First-principles data

| compound | space group | system | functional | remark | result | experiment |
|---|---|---|---|---|---|---|
| MnNi<sub>3</sub> | P6<sub>3</sub>/mmc | - | r²SCAN+SOC | - | magnetization M 1.4 Bohr magnetons per atom | MnNi3 (Pm-3m): saturation moment per atom 1.015 μB (ordered, annealed 3 weeks at 470 C, extrapolated to infinite field and 0 K, specific magnetization) |
| KC<sub>2</sub>N<sub>2</sub>I | C2/m | - | HSE | - | computed E<sub>g</sub> 5.9 eV | - |
| ordered Sr<sub>5</sub>N<sub>2</sub>Se<sub>0.5</sub>S<sub>1.5</sub> | P1 | -1% biaxial strain in the (010) plane | MS0 | - | effective mass of electrons 0.33 m0 | - |
| Ti5Ta | P-62m | - | HSE | - | elastic stiffness constant C<sub>33</sub> 262.4 GPa; elastic stiffness constant C<sub>44</sub> 47.61 GPa; ν<sub>H</sub> 0.351; isotropic aggregate V<sub>P</sub> 5.461 km s⁻¹; transverse wave speed c<sub>T</sub> in a polycrystalline solid 2.617 km s⁻¹; Debye temperature Θ<sub>D</sub> from the average sound velocity 338.1 K | - |
| WCo<sub>4</sub>Pd<sub>4</sub> | Cm | - | HSE | - | magnetization M 0.8 Bohr magnetons per atom | - |
| CuAgAl<sub>2</sub>Te<sub>4</sub> | Aem2 | - | HSE | doubtful: it includes the strain energy of another functional's geometry | total energy with respect to the I-4-ordered phase 42.58 meV atom⁻¹ | - |
| orthorhombic UB<sub>2</sub>C | - | - | r²SCAN | - | volume 11 Å³/atom | - |
| VO | R-3m | started as C2/m | WC | - | N(E) within ~0.4 eV of E<sub>F</sub> 0.685 states/eV per atom | - |
| SnS<sub>2</sub> | - | 2D sheet, +3% biaxial strain in its plane | DFT-LDA | - | total energy per atom referenced to zero strain 19.56 meV atom⁻¹; average in-plane stress σ<sub>2D</sub> (+ tensile, − compressive) 2.575 N/m | - |
| Tl<sub>2</sub>ZnF<sub>4</sub> | I4/mmm | -1% biaxial strain in the (001) plane | HSEsol | - | computed minimum direct band gap 4.731 eV; median optical transition energy 8.673 eV | - |
| CsIF6 | R-3m | - | r²SCAN | - | computed minimum direct band gap 4.372 eV | - |
| ZnGaSnBi3 | Imm2 | - | r²SCAN | - | Debye temperature Θ<sub>D</sub> from the average sound velocity 167.7 K | - |
| Al<sub>4</sub>SiO<sub>8</sub> | C2/m | -3.6% biaxial strain in the (001) plane | r²SCAN | - | computed E<sub>g</sub> 6.1 eV | unstrained Al4SiO8 (mullite, Pbam): band gap 7.7 eV (single crystal, electron energy loss) |
| Ta<sub>2</sub>Mo<sub>2</sub>CN<sub>3</sub> | P3m1 | -1% uniaxial strain along [0001] | r²SCAN | - | average Poisson strain 0.264 % | - |
| Cu<sub>3</sub>AgCd<sub>2</sub>Si<sub>2</sub>Se<sub>4</sub>Te<sub>4</sub> | C2 | - | HSE12s | - | computed minimum direct band gap 1.140 eV | - |
| NbAl2Co | I4/mmm | spins ferromagnetic | WC | - | magnetization M 0.2 Bohr magnetons per atom | - |
| Bi2AsTe | R-3m | - | r²SCAN | - | volume 30 Å³/atom | - |
| PbFCl-type LaSF | - | -0.5% biaxial strain in the (001) plane | HSE | - | computed minimum direct band gap 2.152 eV | unstrained LaSF (P4/nmm): band gap 2.8 eV (optical absorption edge) |
| Co<sub>2</sub>AlSi<sub>2</sub> | P-3m1 | +3.38% shear strain between [1-100] and [11-20] | r²SCAN | - | N(E) within ~0.2 eV of E<sub>F</sub> 0.285 states/eV per atom; total energy per atom referenced to zero strain 5.302 meV atom⁻¹; τ<sub>shear</sub> 4.181 GPa | - |
| C<sub>2</sub>N<sub>2</sub>O<sub>6</sub>S<sub>2</sub> | C2/c | at 3 GPa | RS-DDH | - | computed E<sub>g</sub> 6.8 eV | - |
| Li<sub>2</sub>CdTl | F-43m | - | GGA-PBEsol | - | bulk modulus B 38 GPa | - |
| D022 VAl<sub>3</sub> | - | - | GGA-PBEsol | - | N(E) within ~0.2 eV of E<sub>F</sub> 0.248 states/eV per atom; ⟨v<sub>F</sub>⟩ 2.043 10⁵ m/s; shear modulus (VRH average) 104.8 GPa; Hill Young's modulus E<sub>H</sub> 246.7 GPa; elastic stiffness constant C<sub>11</sub> 236.1 GPa; elastic stiffness constant C<sub>12</sub> 100.8 GPa | - |
| VRuCoPt | Pmmm | - | PBEsol+DMFT | - | computed E<sub>g</sub> 0.0 eV | - |
| B2 NiMn | Pm-3m | - | CHGNet 0.3.0 (machine-learned potential) | - | volume 12 Å³/atom | volume 13.23 Å³/atom (diffraction) |
| CaMnF6 | R-3 | - | revPBE0 | doubtful: it relaxed to a cell whose proportions differ from the given one's by over 8% | largest atomic spin magnetic moment 2.879 μ_B | - |
| CoInAl<sub>4</sub> | Pm | - | PBEsol+DMFT | - | largest long-lived d-shell local moment in the paramagnetic state 0.151 μ_B; largest instantaneous d-electron local moment 1.343 μ_B; mass enhancement factor 1.208 | - |
| C<sub>8</sub>H<sub>20</sub>AsLiO<sub>4</sub> | C2/c | at 6 GPa | PBEsol+D3(BJ) | - | largest atomic spin magnetic moment 0.723 μ_B | - |
| PtCuAl3 | I4mm | - | WC | - | N(E) within ~0.2 eV of E<sub>F</sub> 0.252 states/eV per atom | - |
| MgHgZnTe<sub>3</sub> | Imm2 | - | r²SCAN | - | orientationally averaged effective hole mass (harmonic average) 0.245 m0 | - |
| SrSiCl<sub>6</sub> | Fm-3m | on the lattice of BaSiCl6 | DFT-LDA | doubtful | orientationally averaged effective hole mass (harmonic average) 2.243 m0 | - |
| TiFe<sub>3</sub>Tl<sub>2</sub> | P4/mmm | - | GGA-PBEsol | - | volume 16 Å³/atom | - |
| Ta3Ti2W3 | Immm | +1.6% uniaxial strain along [001] | HSE | - | computed E<sub>g</sub> 0.0 eV | - |